Simulation summary

At the HSE06 level, BaRhSiO6 (space group P312) shows a mean atomic volume of 13.6 Å³ per atom. At the mBEEF level, Sc2O2ClI (space group P4mm) shows a mean atomic volume of 20.3 Å³ per atom. According to r2SCAN+D3(BJ), BaVBiO6 (space group P312) has a lowest ω_opt(Γ) (< 0 if imaginary) of -69.25 cm^-1, a mean clamped-ion dielectric constant of 5.240 and an orientationally averaged refractive index in the long-wavelength limit of 2.289. At the HSE06 level, Rh2O3(II)-type Ga2O3 shows a calculated Eg (direct) of 4.487 eV. In experiments on Ga2O3 (β, C2/m), the smallest direct gap is 4.9 eV (ARPES). At the r2SCAN+SOC level, ZrAgZn2 (space group Fm-3m) shows a density of states within about 0.2 eV of the Fermi energy of 0.426 states/eV per atom and a Fermi-surface average of vF of 5.421 10⁵ m/s. According to r2SCAN, B3 BeTe (-0.5% [001] uniaxial strain) has a ρ_calc of 5.008 g/cm³, a mean NN distance of 2.450 Å, a smallest first-neighbour distance of tellurium of 2.450 Å, a d_max from Te to its first coordination shell of 2.450 Å and an average Poisson strain of 0.139 %. Measurements on unstrained BeTe (F-43m) find a density of 5.09 g/cm³. At the PBEsol level, CrCoPd2 (space group P4/mmm) (remark: doubtful) shows a mean atomic volume of 13.1 Å³ per atom. According to r2SCAN, LiTiPtIn (space group F-43m) (remark: doubtful: two programs disagree under PBEsol) has a conduction-band effective mass of 3.12 mₑ. At the PBEsol level, RbScS2 (space group P63/mmc) shows a static k value of 14.2. At the PBEsol level, cristobalite-type AlPO4 (space group I-4) (+2.25% [100] uniaxial strain) shows a calculated Eg (direct) of 5.670 eV. According to PET-OMat-S (machine-learned potential), B1 CaO (-0.8% [110] uniaxial strain) has a mean atomic volume of 14.1 Å³ per atom. Experiment gives unstrained CaO (Fm-3m) a volume of 13.92 Å³/atom (300 K, diffraction). At the PBEsol level, Pt5Pd (space group Cmmm) shows a density of states within about 0.2 eV of the Fermi energy of 1.775 states/eV per atom, a polycrystalline shear modulus in the Voigt-Reuss-Hill approximation of 68.74 GPa, an aggregate Young's modulus Y (VRH) of 190.3 GPa, a Poisson's ratio (Voigt–Reuss–Hill average) of 0.385, a longitudinal acoustic velocity (polycrystalline average) of 4.276 km/s and a transverse wave speed cT in a polycrystalline solid of 1.851 km/s.